MGGAC gives Au at the Ga position in alpha-gallia (25% Au) a total magnetization of the cell of 2 μB and a maximum spin magnetic moment on a single atom of 0.984 μB. MS0 gives a neutral O vacancy (site 3 of 3) in BaCrSeO6 (space group C2) (27-atom cell) a total magnetization of the cell of 4 μB and a maximum spin magnetic moment on a single atom of 1.917 μB. PBEsol predicts that a (010)-oriented surface of Sr2ZnNBi (space group P21/m, #11) (4.2 Å film) has an E_surf of 0.6 J m⁻². SCAN+rVV10 gives Nb substituting for Zr (12-fold site) in Zr6SiSb2 (space group P31m) (1 in 18) (remark: doubtful: it includes the strain energy of another functional's geometry) a substitutional energy of 0.7 eV. r2SCAN predicts that Mg at the Ti position in HfTiIr2Co2Zn2 (space group P-4m2, #115) (1 in 4) has a DOS near EF (about ±0.4 eV) of 0.311 states/eV per atom. PBEsol predicts that a (10-11)-oriented surface of V7W6 (space group R-3m, #166) (8.4 Å film) has a work function of 4.4 eV. PBEsol gives a neutral In-on-N antisite in Mg6In2N (space group Fm-3m) (72-atom cell) a DOS near EF (about ±0.4 eV) of 0.390 states/eV per atom. r2SCAN+D3(BJ)-ATM predicts that a (010)-oriented surface of LaAsS (space group Pnma, #62) (9.8 Å film) has an E_surf of 1.4 J m⁻². PBEsol predicts that Al4SnGeTe2 (space group I-4, #82) has an electron effective mass of 0.15 m_0. HSE06 predicts that cadmium(II) sulfide (space group R3m, #160) has a mean atomic volume of 25 Å³/atom. As measured, CdS (F-43m) has a volume of 24.81 Å³/atom (diffraction). AM05 predicts that a (010)-oriented surface of Sc2VC2 (space group C2/c, #15) (19.3 Å film) has a work function of 1.8 eV. r2SCAN gives a (010)-oriented surface of AuCuNi3Sn2 (space group Cm, #8) (3.9 Å film) a DOS near EF (about ±0.2 eV) of 0.904 states/eV per atom. BEEF-vdW predicts that a (101)-oriented surface of MnAu4Ag (space group P4/mmm, #123) (9.4 Å film) (remark: not the ground state) has a maximum spin magnetic moment on a single atom of 4.081 μB. PBEsol predicts that Mg6Si3Ge (space group Amm2, #38) has a ΔEf of -0.1 eV atom⁻¹. HSE06 predicts that RbMg2Hg2As3 (space group Pmmm, #47) has a mean atomic volume of 27 Å³/atom. HSE06 predicts that a (11-20)-oriented surface of thallium hexafluorogermanate (space group P-3m1, #164) (11.6 Å film) has an EA of 2.5 eV. PBEsol gives the (110) surface of LaInPo2 (space group Amm2) (9.7 Å film) an EA of 3.4 eV. HSE06 gives the (10-10) surface of Sc2Fe3Cu (space group P63/mmc) (4.2 Å film) (remark: doubtful: it includes the strain energy of another functional's geometry) an E_surf of 1.5 J m⁻². WC gives a slab model of the (110) surface of LuCd (about 13 Å thick, with In for the outermost Cd) a DOS near EF (about ±0.2 eV) of 0.929 states/eV per atom. LDA predicts that Cu at the Ni position in calcium nickel nitride (space group P42/mmc, #131) (1 in 8) has a DOS near EF (about ±0.4 eV) of 0.496 states/eV per atom, a spin polarization P close to the Fermi level of -4.09 % and a maximum spin magnetic moment on a single atom of 0.407 μB. r2SCAN+SOC gives a neutral Te vacancy (next to 1 Hf and 2 Ti) in a sheet of Hf2TiSe2Te4 (27-atom cell, from the pure elements) (remark: doubtful: it includes the strain energy of another functional's geometry) a formation enthalpy of 2.0 eV. r2SCAN+SOC predicts that Sn substituting for Al (next to 5 Al, 4 Ni, 4 Ru and 1 Ti) in TiRu2NiAl2 (space group P4mm) (1 in 8) has a DOS near EF (about ±0.4 eV) of 0.372 states/eV per atom. r2SCAN gives Si at the Nb position (next to 5 Au and 9 Nb) in Nb3Au2 (space group I4/mmm, #139) (6.67% Si) a lattice parameter a of 3.382 angstrom, a c lattice constant of 15.36 angstrom, an average nearest-neighbor distance at the 14-coordinate dopant site of 3.017 angstrom and a change in average atomic volume of -0.648 %. HSE06 predicts that a neutral Mo vacancy in Zr2MoN3 (space group C2/m, #12) (36-atom cell) has a DOS near EF (about ±0.4 eV) of 0.239 states/eV per atom. HSE06 predicts that the (10-10) surface of Hf2TlC (space group P63/mmc) (8.6 Å film) has a work function of 3.6 eV. PBEsol+D3(BJ) predicts that GaAl4P4As (space group Imm2) (remark: doubtful) has an electron effective mass of 0.32 m_0. HISS gives Sr3RhN3 (space group P63/m, #176) (remark: doubtful) a computed minimum direct band gap of 0.728 eV. MACE-MPA-0 (machine-learned potential) predicts that Hg3Zn2Te5 (space group I-4m2, #119) (remark: without LO-TO splitting) has a highest-frequency Γ mode without LO–TO splitting of 161 1/cm. HSE06+D3(BJ) predicts that an atomically thin sheet of TaWS2Se2 (space group Cm, #8) (1 layer) has a DOS near EF (about ±0.2 eV) of 0.312 states/eV per atom. LDA gives a (110)-oriented surface of La2ScZn (space group P4mm, #99) (10.0 Å film) a computed band gap Eg of 0.0 eV. AM05 predicts that Cl substituting for Se (site 2 of 9) in a sheet of HfSn4SSe9 (1 in 18) (remark: doubtful) has a work function of 5.3 eV. PBEsol gives Ta at the Mo position in MoPd6Al (space group P4/mmm, #123) (1 in 4) a substitutional energy of -2.0 eV.